Formula, Symmetry, Case, Functional, Remark, High-frequency dielectric constant ε_∞, observed
aragonite (CaCO3), -, on the r2SCAN structure, r2SCAN with independent particles and r2SCAN's gap, -, 2.96, "CaCO3 (calcite, R-3c): electronic permittivity = 2.182 (along c, extrapolated from visible refractive index, refractive index dispersion)"
green phase CuHo2BaO5, -, -, PBE, -, 6.44, -
bixbyite In2O3, Ia-3, -, revPBE+D3, -, 4.85, electronic permittivity = 4.08 (single crystal)
corundum-type Ta2Mg4O9, -, -, r2SCAN+D3, -, 3.59, -
columbite Nb2CoO6, -, -, PBE+D3, D3 may have made this false, 7.93, -
W2YbLiO8, P2/c, -, B3LYP, -, 3.88, -
Ta2ZnO6, P42/mnm, -, PBE, -, 5.56, -
rock-salt AgCl, -, -, HSE06+D3, -, 4.27, electronic permittivity = 4
γ-AgI, -, -, PBE0, -, 4.22, electronic permittivity = 4.9 (zincblende)
scheelite WSrO4, I41/a, -, HSE06+D3, -, 3.26, -
Ti3Nd2BaO10, P21/m, -, r2SCANh, it relaxed far from the starting structure, 4.60, -
LiI, Fm-3m, -, r2SCAN0, -, 3.67, electronic permittivity = 3.8 (tabulated)
seligmannite (CuPbAsS3), -, -, PBE+D3, -, 10.3, -
Dy3Ga5O12, Ia-3d, -, RPBE, -, 4.18, -
barite-type KClO4, -, -, PBE, -, 2.16, -
magnesite (MgCO3), R-3c, -, revPBE, -, 2.72, -
BiCu3O2(SeO3)2Cl, Pmmn, on the r2SCAN+rVV10 structure, PBEsol, on the structure from r²SCAN+rVV10, 6.46, -
double perovskite TaYSr2O6, -, -, HSE06+D3, -, 3.85, -
brucite (MgO2H2), -, -, LDA, -, 2.78, "electronic permittivity = 2.5 (brucite, single crystal, along c, square of measured refractive index)"
cubic SrTiO3, Pm-3m, -, B3LYP, -, 5.17, electronic permittivity = 6.1 (refractive index squared)
rock-salt NaF, Fm-3m, on the r2SCAN+rVV10 structure, r2SCAN, -, 1.82, electronic permittivity = 1.74
rock-salt EuS, Fm-3m, -, HSE06, -, 5.97, electronic permittivity = 4.9 (cubic)
rock-salt KI, -, -, B3LYP, -, 2.60, electronic permittivity = 2.62 (square of refractive index)
double perovskite NbAlSr2O6, -, -, r2SCANh, -, 4.06, -
columbite Nb2CaO6, -, -, PBE+D3, -, 4.69, -
rock-salt RbCl, Fm-3m, -, HSE06+D3, -, 2.27, "electronic permittivity = 2.19 (NaCl structure, square of refractive index)"
MoBi2O6, P21/c, -, RPBE, it relaxed far from the starting structure, 4.17, -
α-TaBiO4, -, -, r2SCAN, -, 5.33, -
zinc-blende InP, F-43m, -, r2SCANh, -, 9.10, electronic permittivity = 9.6 (cubic)
Ba2TbNbO6, I4/m, -, r2SCAN+D3, -, 4.47, -
chalcopyrite-type ZnGeP2, -, on the r2SCAN+rVV10 structure, r2SCAN, -, 10.5, electronic permittivity = 10.07 (chalcopyrite)
KTP-type KTiO5As, -, -, BLYP, -, 3.68, -